Calculated properties

We ran PBEsol+D3(BJ) on a slab model of the (001) surface of AgMg₂Sr (~13 Å thick) (remark: doubtful) and found that its DOS within ~0.2 eV of EF is 0.560 states/eV per atom.

We ran hybrid DFT (HSE06) on double perovskite ScBa₂SbO₆ and found that its calculated largest energy gap near the Fermi level is 5.347 eV and its calculated highest occupied to lowest unoccupied eigenvalue gap is 5.347 eV. Experimentally, it has a band gap of 4.2 eV (powder, diffuse reflectance).

When a neutral Fr vacancy in FrKAu4P2 [I-4m2] (32-atom cell, from the pure elements) is calculated with hybrid DFT (HSE06) (remark: doubtful: it includes the strain energy of another functional's geometry), the E_f is 2.45 eV.

When a neutral vacancy on the C sublattice in trigonal V₂Nb₂CN₃ [P3m1, #156] (simulation box of 32 atoms) is calculated with MGGAC, the DOS within ~0.4 eV of EF is 0.407 states/eV per atom.

We ran DFT (r2SCAN) on monoclinic Sn₂PdLa₈ [C2/m, #12] (remark: doubtful: it relaxed to a cell whose proportions differ from the given one's by over 8%) and found that its formation energy is -0.53 eV/atom.

When monoclinic Ca₃Sr₂Ba₄ [C2/m, #12] is calculated with r2SCAN+SOC (remark: doubtful: it includes the strain energy of another functional's geometry), the formation energy is 0.03 eV/atom.

When a Sr dopant on a La site in hexagonal Al₃Ir₂La [P6/mmm, #191] (1 of 6 replaced) is calculated with hybrid DFT (HSE06) (remark: doubtful: it includes the strain energy of another functional's geometry), the ΔE_sub is 1.34 eV.

When rhombohedral Ga₄InAsSb₄ (112̄0) [R3m, #160] (film thickness 8.6 Å) is calculated with DFT (PBEsol), the specific surface energy is 0.48 J/m2.